Calculated properties

[evGW0@r2SCAN] La2TaNbO8 in C2, -0.8% biaxial strain in the (100) plane: calculated band gap = 5.9 eV
[M11] Cd3Hg3S2Se4 in P3m1: calculated min. direct gap = 4.812 eV
[DFT (r2SCAN)] Hf3Ru4Zn in R-3m, +1% biaxial strain in the (0001) plane: out-of-plane strain normal to (0001) = -0.831 %
[EAM (force field)] Co2TiTa in P4/mmm, -3% uniaxial strain along [001]: average volume per atom = 14 A^3/atom
[hybrid DFT (HSE06)] Cu2SiSe2Te in Imm2: calculated min. direct gap = 1.179 eV
[DFT (r2SCAN)] ZnMgTe2 in Pm: calculated band gap = 2.1 eV
[AM05] lithium niobate-type TiMgO3, +1% biaxial strain in the (0001) plane (remark: doubtful): effective mass of electrons = 1.88 m0
[PET-OMat-S (machine-learned potential)] AuSr2Sb in Fm-3m: E_f = -0.9 eV/atom
[DFT (PBEsol)] FeCuO2 in P6_3/mmc, spins up-down-up-down: ⟨d_NN⟩ = 1.864 Å
[DFT (r2SCAN)] Ga3In3P2As4 in P3m1: cell length a = 4.103 Å, lattice parameter c = 20.33 Å, volumetric mass density = 5.128 g cm⁻³, ⟨d_NN⟩ = 2.480 Å
[mBEEF] PtCo4Fe in P6/mmm: magnetic moment per atom = 1.8 μB/atom
[DFT (r2SCAN)] Al3Te2Se2 in C2/m, -0.75% biaxial strain in the (100) plane: calculated band gap = 0.0 eV
[HISS+SOC] Cd2CaSSe2 in Imm2: calculated band gap = 2.5 eV
[DFT (PBEsol)] SmCoSi in P4/nmm: average volume per atom = 18 A^3/atom
[hybrid DFT (HSE06)] GeSnO3 in R3m: calculated min. direct gap = 3.744 eV, Voigt–Reuss–Hill shear modulus = 54.43 GPa, E_VRH = 142.2 GPa, second-order elastic constant C11 = 245.8 GPa, second-order elastic constant C12 = 130.4 GPa, second-order elastic constant C13 = 65.93 GPa
[WC] Cu3Au-type Pt3Ti, -3% uniaxial strain along [110], other dimensions held: calculated band gap = 0.0 eV
[DFT (r2SCAN)] GaHf3C in Cmcm: volumetric mass density = 12.09 g cm⁻³, ⟨d_NN⟩ = 2.384 Å, cell length a = 3.363 Å, b = 11.35 Å, lattice parameter c = 8.883 Å, mean Ga-site bond distance (CN = 8) = 2.865 Å
[DFT (r2SCAN)] RbFeO6I in P312, at 10 GPa: magnetic moment per atom = 0.2 μB/atom
[DFT (PBEsol)] Co2Rh3V3 in Immm, at 12 GPa: average volume per atom = 12 A^3/atom
[PET-MAD-S 1.6 (machine-learned potential)] Na5HCl4 in I4/mmm (remark: without LO-TO splitting): top zone-centre optical mode = 709 cm-1
[DFT (PBEsol)] Ni7PtCoPd3 in Pmm2: magnetic moment per atom = 0.7 μB/atom
[r2SCAN+SOC] L10 PtNi in P4/mmm, +1.2% biaxial strain in the (100) plane: density of states within about 0.2 eV of the Fermi energy = 1.040 states/eV per atom, maximum local spin moment = 0.880 Bohr magnetons, maximum absolute site-resolved orbital moment m_orb = 0.066 Bohr magnetons [experiment: unstrained Ni0.5Pt0.5 (alloy, Fm-3m): ordered moment = 0.28 μB (for Ni, magnetic diffuse neutron scattering)]
[r2SCAN+D3(BJ)] C20H18F2N2O4 in P-1, at 1 GPa (remark: doubtful: the cell isn't fully relaxed; without LO-TO splitting): top zone-centre optical mode = 3268 cm-1
[rSCAN] NbS in P-6m2, +1.5% biaxial strain in the (0001) plane: density of states within about 0.2 eV of the Fermi energy = 0.635 states/eV per atom, Fermi-surface average of v_F = 5.467 10⁵ m/s